Formula, Space group, Method, Remark, Highest Γ-point phonon frequency [cm-1], experiment
CuPt-ordered InGaP2, "R3m, #160", PET-OMat-S (machine-learned potential), without LO-TO splitting, 339, "InGaP2 (alloy, F-43m): highest zone-centre phonon = 372 cm⁻¹ (infrared transmission)"